First-principles data

Calculations on RuC4O4 (Ibam) with r²SCAN+rVV10 yield an average volume per atom of 15.0 Å^3/atom. Measurements on RuC4O4 (P21/c) find a volume of 15.33 Å³/atom (100 K, diffraction). With r2SCAN meta-GGA, we obtain for Tm2Zn17 (R-3m) an average volume per atom of 15.3 Å^3/atom. When it is measured, the volume is 15.91 Å³/atom (diffraction). Calculations on Mg3S4Zn (P-43m) with HSEsol yield an average volume per atom of 21.5 Å^3/atom. Calculations on InPt2 (I41/amd) with r2SCAN meta-GGA yield an average volume per atom of 16.7 Å^3/atom. Calculations on Ba2InTaO6 (Fm-3m) with r2SCAN meta-GGA yield an average volume per atom of 14.3 Å^3/atom. With r2SCAN meta-GGA, we obtain for Ag2BeSiTe4 (I-4) an average volume per atom of 28.1 Å^3/atom. Calculations on BaPdPtSb2 (I4/mmm) with r2SCAN meta-GGA yield an average volume per atom of 24.7 Å^3/atom. Calculations on SrZnSb2 (Pnma) with r²SCAN+rVV10 yield an average volume per atom of 27.6 Å^3/atom. Experimentally, SrZnSb2 (Pnma) has a volume of 28.08 Å³/atom (diffraction).